With DFT-r2SCAN, we obtain for HfTiZnN (space group Cmcm) an intermediate-to-maximum principal plasma frequency ratio of 0.63, a solar-weighted absorptance of a planar surface of 45 %, a visible light transmittance of a film 200 nm thick of 0.00 %, a −ε<sub>1</sub>/ε<sub>2</sub> at 555 nm of 0.03, a reflectance (555 nm) of 56 % and a reflectance difference between polarizations at 555 nm of 2 points. Calculations on In<sub>2</sub>Sr<sub>2</sub>O<sub>5</sub> (space group Pbcm, No. 57) with DFT-HSE06 yield a calculated direct band gap of 3.18 eV, a calculated band gap with SOC of 3.18 eV, a mass density of 5.76 g/cm^3 and a formation energy with respect to competing phases of 80 meV per atom. With r2SCANh, we obtain for CuGd<sub>3</sub>O<sub>6</sub> (space group P-1, No. 2) a maximum local moment m<sub>max</sub> of 6.88 μB, a saturation magnetization of 0.00 T and an energy of the lowest non-ferromagnetic order relative to the ferromagnetic state of -3 meV per magnetic atom. With r2SCAN+rVV10, we obtain for InCdAgSe<sub>3</sub> (space group Cm, No. 8) a min. mode Gruneisen parameter at Γ (wavenumbers over 50 cm⁻¹) of -0.64, a mode Grüneisen parameter of the highest-frequency zone-center phonon of 1.31, a dω/dP of the highest Raman-active mode of 5.49 cm⁻¹ per GPa, a pressure coefficient dν/dP of the highest optical mode at Γ of 5.49 cm⁻¹ per GPa, an ω<sub>max</sub>(Γ) without LO-TO splitting of 225 cm⁻¹ and a B (hydrostatic compression) of 54 GPa. With DFT-r2SCAN, we obtain for Sn<sub>2</sub>CaO<sub>5</sub> (space group Pbam, No. 55) a shear modulus of 53 GPa and a tensile modulus of 138 GPa. Calculations on MgSb2O6 (space group P42/mnm) with DFT-r2SCAN yield a mean atomic volume of 11.2 Å^3/atom. Experiment gives it a volume of 10.97 Å³/atom (diffraction). Calculations on a (121) slab of perovskite neodymium scandate with DFT-r2SCAN (remark: 4f levels left out) yield an ionization potential (IP) of 6.20 eV. With DFT-HSE06, we obtain for Cr<sub>2</sub>Sr<sub>3</sub>S<sub>6</sub> (space group R-3c, No. 167) a calculated direct band gap of 2.16 eV. Calculations on Sc<sub>2</sub>TeI<sub>2</sub> (space group R-3m, No. 166) with r2SCAN+rVV10 yield a bulk modulus K of 27 GPa. Calculations on Ti<sub>6</sub>O<sub>2</sub>N (space group P-31m, No. 162) with DFT-r2SCAN yield an electrical resistivity of a square nanowire 8 nm wide at room temperature (r2SCAN, with any SOC correction) of 93.8 uOhm cm, a τ<sub>Drude</sub> (300 K, r2SCAN, SOC-corrected where applicable) of 7.4 fs, a phonon contribution to the resistivity at 77 K from Ziman's formula with the r2SCAN functional and any spin-orbit coupling (SOC) correction of 7.37 uOhm cm, a plasma frequency (r2SCAN, with any SOC correction) of 2.75 eV, a temperature coefficient of the phonon-limited resistivity at room temperature of 0.417 % per K and a maximum-to-minimum directional resistivity ratio from r2SCAN with any spin-orbit coupling correction of 1.16. With DFT-r2SCAN, we obtain for Zr2PtSi2 (space group C2/m) a shear modulus of 77 GPa and a tensile modulus of 201 GPa. With HSE06, on the structure from r2SCANh, of the electrons alone, at long wavelengths, we obtain for BaSc<sub>2</sub>Se<sub>4</sub>O<sub>12</sub> (space group P-1, No. 2) a refractive index from the HSE06 hybrid functional of 1.772 and a HSE06 birefringence of 0.121. With DFT-r2SCAN, we obtain for Rb2GeTeO6 (space group R3) a mass density of 5.01 g/cm^3, a formation energy with respect to competing phases of 24 meV per atom and a crystal binding energy relative to isolated atoms of 4.06 eV per atom. With r2SCAN+U, we obtain for double perovskite MoMnBa<sub>2</sub>O<sub>6</sub> (space group Fm-3m, No. 225) a mass density of 6.28 g/cm^3 and a formation energy with respect to competing phases of -37 meV per atom. With DFT-r2SCAN, we obtain for the (201) surface of Sc4As3Se (space group Cmmm) a work function φ of 3.66 eV. Calculations on BaRh2Zn3 (space group Cmcm) with r2SCAN with the coupling to phonons yield a r2SCAN electronic specific heat coefficient γ, including any spin-orbit correction of 7.31 mJ/(mol K²). With r2SCAN+U, we obtain for VTi<sub>2</sub>O<sub>5</sub> (space group C2/c, No. 15) (remark: without LO-TO splitting) a highest optical phonon frequency at Γ of 722 cm⁻¹. Calculations on TiAlFeO<sub>5</sub> (space group Cmc2<sub>1</sub>, No. 36) with r2SCAN+U yield a calculated direct band gap of 2.66 eV. With DFT-r2SCAN, we obtain for IrCr<sub>3</sub>N (space group Pm-3m, No. 221) a maximum local moment m<sub>max</sub> of 2.14 μB, a saturation magnetization of 0.34 T, an absolute spin polarisation at the Fermi level of 8 % and an energy of the lowest non-ferromagnetic order relative to the ferromagnetic state of -286 meV per magnetic atom. Calculations on Ga<sub>9</sub>Rh<sub>2</sub>Sc<sub>3</sub> (space group Immm, No. 71) with phonons alone in r2SCAN, at 300 K yield an electron λ<sub>mfp</sub> (300 K, r2SCAN) of 7.0 nm. Calculations on a (221) slab of Sn<sub>3</sub>In<sub>2</sub>Pr<sub>3</sub> (space group Cmcm, No. 63) with DFT-r2SCAN yield a work function φ of 3.89 eV. With r2SCAN+U, we obtain for CuGaO3 (space group R-3) a mass density of 6.28 g/cm^3. Calculations on gallium iodate (Ga(IO<sub>3</sub>)<sub>3</sub>) (space group P6<sub>3</sub>, No. 173) with DFT-r2SCAN yield an electronic contribution to the dielectric constant of 3.84, a lowest optical phonon frequency at Γ of 70 cm⁻¹, a maximum zone-center phonon frequency with LO-TO splitting of 843 cm⁻¹ and a mean infrared-active phonon frequency of 261 cm⁻¹. Calculations on β-gallium(III) nitride with DFT-r2SCAN yield a r2SCAN-BTE phonon thermal conductivity at room temperature, maximised over all directions of 224.11 W m⁻¹ K⁻¹ and a lattice thermal conductivity enhancement on isotopic purification at room temperature (r2SCAN) of 44.2 %.